Formula	Symmetry	System	Functional	Remark	V0 (LDA) [Å3/atom]	LDA formation energy [eV per atom]	observed
Tm2In	P63/mmc	compare: mixture	DFT (LDA)	4f levels left out	24.70	-0.403	volume 26.58 Å³/atom (diffraction)